DFT results

compound  space group  system  functional  remark  result  measured
Rb2NaScCl6  Fm-3m  -  PBEsol  -  strong-absorption edge at α = 10 × 10⁴ cm⁻¹ 4.267 eV; power reflection coefficient at 589 nm 8.979 %; real refractive index (589 nm) 1.856; absorption index k at 589 nm 0.000; real refractive index (193 nm) 1.695; absorption index k at 193 nm 0.482  -
Ta6O  C2/m  -1.2% biaxial strain in the (001) plane  r2SCAN  -  lowest Γ-point phonon frequency excluding acoustic modes (imaginary reported as negative) 95.96 cm⁻¹  -
half-Heusler TiIrAs  F-43m  -  mBJ  -  calculated bandgap energy 1.24 eV  -
RbPtO6I  P312  -  PBEsol  doubtful  me* 1.18 m₀  -
ZrSe3  P21/m  uniaxial strain ε = +2% along [010]  r²SCAN+D3(BJ)  -  E_strained − E_unstrained 3.581 meV per atom; uniaxial stress (tension positive) 2.363 GPa  -
herzenbergite (SnS)  -  P = 4.5 GPa  r2SCAN  -  cell length a 10.94 Å; cell parameter along the b axis 3.927 Å; lattice constant c 4.220 Å; theoretical density 5.526 g/cm3; average distance from each atom to its closest neighbor 2.608 Å; minimum first-shell coordination distance d_min of Sn 2.608 Å  SnS (Pnma): a = 11.201, b = 3.988, c = 4.332 Å (powder XRD, on the paper's own axes); SnS (orthorhombic, Pnma) at ambient pressure: density = 5.22 g/cm³ (298 K)
FePd2Cu  P4/mmm  uniaxial ε_[001] = +1.5%, ε⊥ = 0  HSE06  doubtful: the cells may be in different spin or electronic states, so their differences needn't come from the stated change  magnetization M 0.96 μB per atom  -
NaNCO  R3m  -  rSCAN  -  calculated bandgap energy 4.93 eV  -
La2SiO5  I41/amd  -  r2SCAN  -  theoretical density 4.683 g/cm3; average distance from each atom to its closest neighbor 1.922 Å; cell length a 6.222 Å; lattice constant c 14.14 Å; average distance from the La site to its 6 nearest neighbors 2.432 Å  -
In2AlGaS2TeSe  Pm  -  PBEsol  -  harmonic mean of the directional hole effective masses 0.577 m₀; modulus of rigidity (Hill average) 19.51 GPa; Hill-averaged Young's modulus 47.24 GPa; highest phonon frequency at q = 0 for the cell used in the calculation 420.8 cm⁻¹; energy of mixing ΔE_mix (reference states: In2Ga2S2TeSe and In2Al2S2TeSe, both in space group Pm) -3.108 meV per atom; Poisson's ratio (Voigt–Reuss–Hill average) 0.210  -
CoCu5  P4/mmm  -  HSE06  -  formation energy per atom 0.00 eV per atom  -
Na2Tl3Br5  C2/m  -  PBEsol  -  formation energy per atom -1.19 eV per atom  -
4H-SnS2  P63mc  -  HSE06+D3  -  calculated direct band gap 2.536 eV  SnS2 (P-3m1): smallest direct gap = 2.88 eV (optical measurement)
Zr5Co  P4/mmm  -  HSE06  -  D(E) averaged from about 0.2 eV below to about 0.2 eV above EF 0.829 states/eV per atom; modulus of rigidity (Hill average) 42.53 GPa; Hill-averaged Young's modulus 112.7 GPa; elastic constant C11 170.6 GPa; elastic constant C12 79.33 GPa; elastic constant C13 82.76 GPa  -
MgSc2GeO6  R-3  -  AM05  -  harmonic mean of the directional hole effective masses 2.859 m₀  -
InVO4  F-43m  -  rSCAN  -  formation energy per atom -2.14 eV per atom  -
LaScCo4Ni2C2  I4/mmm  -  r2SCAN  doubtful: the cell and its end members may not have kept one structure  energy of mixing ΔE_mix (reference states: ScCo2NiC and LaCo2NiC, both in space group P4/mmm) 27.46 meV per atom  -
Mg3N2  P63/mmc  under biaxial strain of +3% in the (0001) plane  r2SCAN  -  volume per atom 13.0 A^3/atom  -
HfZr3Zn2  P4mm  on the lattice of HfZr3Au2  PBEsol  -  out-of-plane (c-axis) ρλ product 18.07 10⁻¹⁶ Ω m²  -
In2Au2Ag  P-3m1  -  PBEsol  without LO-TO splitting  highest optical phonon frequency at Γ 164 cm⁻¹  -
Pd3Si  Pm-3m  -  r2SCAN  -  volume per atom 14.2 A^3/atom  -
SrLaPSe  R3m  -  PBEsol  -  Debye temperature from elastic constants 291.6 K  -
CuAl3As2Se2  P-4m2  -  PBEsol  -  elastic constant C13 57.32 GPa; elastic constant C33 100.6 GPa; elastic constant C44 43.03 GPa; Poisson's ratio (Voigt–Reuss–Hill average) 0.300; longitudinal acoustic velocity (polycrystalline average) 5.249 km s⁻¹; S-wave velocity of the polycrystalline material 2.804 km s⁻¹  -
CuAlSnSe4  I-4  +2% biaxial strain in the (001) plane, other dimensions held  PET-OMAD-S (machine-learned potential)  -  E_strained − E_unstrained 4.194 meV per atom; average in-plane stress (tensile positive) 1.326 GPa  -
ordered Sb2Se0.5Te2.5  C2/m  -  HSE06+D3(BJ)  -  calculated bandgap energy 0.29 eV  -
α-Sb2Te3  -  uniaxial strain ε = +0.8% along [1-100]  r²SCAN+rVV10  -  volume per atom 33.0 A^3/atom  unstrained Sb2Te3 (R-3m): volume = 31.24 Å³/atom (diffraction)
Ag4Pt2GaSi  P-6m2  -  r2SCAN  -  theoretical density 11.06 g/cm3; average distance from each atom to its closest neighbor 2.630 Å; cell length a 4.231 Å; lattice constant c 8.909 Å; average distance from the Ag site to its 11 nearest neighbors 2.883 Å  -
Cs4SiGeS6  Cm  -  HSE06  -  calculated bandgap energy 3.66 eV  -
HfZrCN  P4/mmm  -  LDA  -  volume per atom 11.8 A^3/atom  -
Ti4ZnC2S  P-6m2  -  r²SCAN+SOC  -  volume per atom 13.1 A^3/atom  -
Mg3GeO  Pm-3m  -  HSE06  -  volume per atom 14.8 A^3/atom  -
InPd5As  P4/mmm  -  PBEsol  -  formation energy per atom -0.51 eV per atom  -